Measurements on PbS (Fm-3m) find a formation enthalpy of -100 kJ/mol (298 K). galena (PbS) was studied in r2SCAN+rVV10, where its formation enthalpy equals -0.67 eV/atom. Bi₂Sn₂Te₅ in P3̄m1, #164 was studied in HSE06, where its formation enthalpy equals -0.27 eV/atom. Within PBE, Mn₄FeP₃ in P6₃22, #182 is found to have a formation enthalpy of -0.42 eV/atom. Within r2SCAN+rVV10, Hg₃Se₂Br₂ in I2₁3, #199 is found to have a formation enthalpy of -0.44 eV/atom. TiGa in I4₁/amd, #141 was studied in r²SCAN, where its formation enthalpy equals -0.48 eV/atom. Ag2InAlSe4 in I-4 was studied in r2SCAN+rVV10, where its formation enthalpy equals -0.60 eV/atom. In experiments on HfGa3 (I4/mmm), the formation enthalpy is -169.6 kJ/mol, or -0.4394 eV/atom (298 K, direct synthesis calorimetry). TiAl3-type HfGa₃ was studied in r²SCAN, where its formation enthalpy equals -0.41 eV/atom. Bi₃Mn₂Sb₃O₁₄ in R3̄m, #166 was studied in r2SCAN+U, where its formation enthalpy equals -1.70 eV/atom. HgS2O7 in P21 was studied in r²SCAN, where its formation enthalpy equals -1.15 eV/atom. Within r²SCAN, LiScGe₂O₆ in Pmc2₁, #26 is found to have a formation enthalpy of -2.38 eV/atom. Experiment gives Na2ZnO2 (phase not stated) a formation enthalpy of -188 kcal/mol, or -1.63 eV/atom (298 K). Na₂ZnO₂ in Ibam, #72 was studied in r²SCAN, where its formation enthalpy equals -1.51 eV/atom. Within optB86b-vdW, TaTeSe in R3m, #160 is found to have a formation enthalpy of -0.56 eV/atom. Sr₂HfSnN₄ in P2/m, #10 was studied in HSE06, where its formation enthalpy equals -0.78 eV/atom. Ca2Sc3Ge2Si2 in P21/c was studied in PBE, where its formation enthalpy equals -0.74 eV/atom. Within r²SCAN, MnWN2 in Pbcm is found to have a formation enthalpy of -0.63 eV/atom. Within r²SCAN, Ba₃Ho₄O₉ in R32, #155 is found to have a formation enthalpy of -3.50 eV/atom. ThSiN₃ in P2₁/c, #14 was studied in r²SCAN, where its formation enthalpy equals -1.30 eV/atom. Rb₂K₂Nb₄V₂O₁₇ in P3̄m1, #164 was studied in r2SCAN+rVV10, where its formation enthalpy equals -2.72 eV/atom. Within r²SCAN, Tl₂SiTe₃ in P1̄, #2 is found to have a formation enthalpy of -0.27 eV/atom. LiCuAl₂Se₄ in I4̄, #82 was studied in HSE06, where its formation enthalpy equals -1.02 eV/atom. Within r²SCAN, Li₃SbS₄ in R3c, #161 is found to have a formation enthalpy of -0.95 eV/atom. Within r2SCAN+rVV10, KCuMnSe₂ in Cccm, #66 is found to have a formation enthalpy of -0.93 eV/atom. Within r2SCAN+U, AgTiF₆ in C2, #5 is found to have a formation enthalpy of -2.69 eV/atom. K₂PH₂ in Imm2, #44 was studied in r²SCAN, where its formation enthalpy equals -0.34 eV/atom.